{"formula": "Te-I", "lab value": "highest zone-centre phonon = 141 cm⁻¹ (Raman at room temperature)", "xc": "CHGNet 0.3.0+D3(BJ) (machine-learned potential)", "remark": "without LO-TO splitting", "top zone-centre optical mode [cm^-1]": 125}
{"formula": "BiSb₃Te₆", "case": "freestanding sheet, +0.5% in-plane biaxial strain", "xc": "HSE06", "calculated band-gap energy [eV]": 1.1}
{"formula": "Ni2Cu2N", "sg": "P4/mmm", "case": "+0.8% uniaxial strain along [110]", "xc": "PBEsol", "average volume per atom [A^3/atom]": 10}
{"formula": "LaBrCl₂", "sg": "Pm", "case": "-1.5% [100] uniaxial strain", "xc": "PBE0@PBE", "calculated band-gap energy [eV]": 6.9}